Task: estimate the HSE06 result for BaBi2Mg2 (#164).
Answer: theoretical band gap 1.06 eV

Q: What does r²SCAN+rVV10 give for Hf2O3Te (Pcca)?
A: The bulk modulus is 77 GPa.

Q: What does HSE06 give for FeSe4Tb2 (#62) (remark: 4f levels left out)?
A: The theoretical band gap is 2.25 eV.

Q: What does r2SCAN give for Li2Pd2Se (Pn-3m)?
A: The volume is 17.9 Å³ per atom.

Task: estimate the r2SCAN result for a Pb2Sc(10-10) slab (#180).
Answer: work function 3.85 eV

Task: estimate the r²SCAN+U+rVV10 result for a CrF6Li(1-11) slab (#148).
Answer: ionization potential 8.93 eV

Q: What does r2SCAN give for IrOs (#123)?
A: The density is 22.48 g/cm³, the energy above competing phases is 68 meV/atom, the cohesive energy is 7.57 eV/atom and the states at Fermi level is 0.78 per eV per atom.

Task: estimate the r2SCAN result for EuO16WZr6 (#1).
Answer: volume 12.2 Å³ per atom

In experiments on MgSiO3 (Pbca), the volume is 10.41 Å³/atom (diffraction).
Q: What does PBE0 give for magnesium metasilicate (#2)?
A: The volume is 11.0 Å³ per atom.

Task: estimate the r2SCAN result for Ba7C36Ga6 (#189).
Answer: volume 15.3 Å³ per atom

Q: What does r2SCAN give for Ca2MgN2 (#36)?
A: The theoretical band gap is 2.01 eV.

Task: estimate the the study of doping limits (r²SCAN, against HSE06's band edges) result for Cd2TeS (R3m).
Answer: p-type doping limit above the valence-band top -0.44 eV and n-type doping limit below the conduction-band bottom -0.87 eV

Task: estimate the r²SCAN+rVV10 result for an As2P2S7(101) slab (#14).
Answer: surface energy 0.20 J/m²

Task: estimate the r²SCAN+rVV10 result for BiKMg (#129).
Answer: volume 33.0 Å³ per atom

Measurements on V2O5 (Pmmn) find a smallest direct gap of 2.3 eV (powder, diffuse reflectance).
Task: estimate the r²SCAN+U result for vanadia (#1) (NM calculation).
Answer: theoretical least direct gap 1.88 eV

Q: What does r2SCAN give for BaC3Si6Th2W6 (#65)?
A: The volume is 16.4 Å³ per atom.